CeSeCl (P4/nmm) | PBEsol | V/N: 23.2 Å³ per atom
K3RbGe2I8 (Amm2) | PBEsol (remark: doubtful: it relaxed to a cell whose proportions differ from the given one's by over 8%) | V/N: 42.3 Å³ per atom
LaFe (R-3m) | MACE-MPA-0 (machine-learned potential) | V/N: 25.9 Å³ per atom
TaNiAl6 (C2) | SevenNet-l3i5 (machine-learned potential) (remark: doubtful: it relaxed to a cell whose proportions differ from the given one's by over 8%) | V/N: 15.2 Å³ per atom
PbHgSn2Se4 (Cccm) | PBEsol | V/N: 25.9 Å³ per atom
fergusonite DyNbO4 | SevenNet-l3i5+D3(BJ) (machine-learned potential) | V/N: 12.4 Å³ per atom
Ti2Co2Cu2GaIn (P-4m2) | SOGGA | V/N: 13.1 Å³ per atom
KTaO3 (R-3) | r²SCAN+rVV10 | V/N: 15.0 Å³ per atom; vs lab value: KTaO3 (Pm-3m): volume 12.69 Å³/atom (298 K, diffraction)
Cs2OsCl6 (Fm-3m) | PBEsol | V/N: 29.0 Å³ per atom
LaAlS3 (R-3c) | PBEsol | V/N: 19.9 Å³ per atom
Al2Se3 (P3m1) | r²SCAN+D3(BJ) | V/N: 22.8 Å³ per atom; vs lab value: Al2Se3 (Cc): volume 24.63 Å³/atom (diffraction)
SrCu (C2/m) | PET-MAD-S 1.6 (machine-learned potential) | V/N: 31.3 Å³ per atom
ordered PbS0.4Se0.6 (Immm) | HSE06 | V/N: 28.3 Å³ per atom
Ba8ZnHg3O12 (P1) | HSE06 | V/N: 19.1 Å³ per atom
Cs2YbBr4 (I4/mmm) | PBEsol | V/N: 39.2 Å³ per atom
MgMn2Cl6 (C2/m) | rVV10 (remark: not the ground state) | V/N: 22.7 Å³ per atom
Ca4FeNi2C5 (C2/m) | r²SCAN (remark: not the ground state; doubtful) | V/N: 16.0 Å³ per atom
Sc4Ru3Co (Fmmm) | PET-OMat-S (machine-learned potential) | V/N: 16.3 Å³ per atom
Bi2In2Sb2Te9 (C2/m) | r²SCAN+D3(BJ) | V/N: 33.1 Å³ per atom
LiAuS2 (C2/m) | PET-OMat-S (machine-learned potential) | V/N: 19.7 Å³ per atom
CsRbK2Pt2Te4 (C2) | MACE-MPA-0 (machine-learned potential) | V/N: 36.2 Å³ per atom
BaSr2Cu3As3 (R32) | HSE06 | V/N: 23.6 Å³ per atom
Ru2AlP (Cmcm) | PBEsol | V/N: 13.3 Å³ per atom
Rh3Co5 (I-4m2) | PBEsol | V/N: 11.7 Å³ per atom